DFT results

With DFT-PBE, we obtain for a neutral N vacancy (site 1 of 2) in beta-Si3N4 [P63/m] (28-atom cell, N-rich) (remark: doubtful: it includes the strain energy of another functional's geometry) a formation energy of 5.27 eV.

With DFT (LDA), we obtain for a wurtzite ZnS(10-10) slab [P6_3mc] (13.1 Å thick film) an electron affinity χ of 3.74 eV. When ZnS (cubic, F-43m) is measured, the electron affinity is 3.9 eV (298 K).

With AM05, we obtain for MnP-type PdSi [Pnma] (remark: doubtful: it includes the strain energy of another functional's geometry) a formation energy of -0.61 eV per atom. In experiments on it, the formation enthalpy is -57.8 kJ/mol.

With PET-OMat-S (machine-learned potential), we obtain for an Al substitutional on Sn (AlSn) in trigonal SnSi3Ge4 [P3m1] (site fraction 1/4) a substitution energy of -0.31 eV.

With DFT-PBEsol, we obtain for rhombohedral Al2CS [R3m] a formation energy of -0.44 eV per atom.

With DFT-PBE, we obtain for a Heusler Co2FeSi(110) slab (4.0 Å thick film) a net spin moment of 1.26 Bohr magnetons per atom.

Calculations on a two-dimensional structure of monoclinic SnSSe [C2/m] (1-layer slab) with HSE06@PBE yield a computed band gap Eg of 1.50 eV. In the lab, SnSSe (alloy, P-3m1) shows a band gap of 1.59 eV (nanostructure, diffuse reflectance).

Calculations on an As substitutional on Te (AsTe) (next to 3 Sn) in rhombohedral ZrSn3Te8 [R-3m] (dopant: As, 6.25%) with DFT-PBE yield a N(E) within ~0.4 eV of EF of 0.636 states/eV per atom.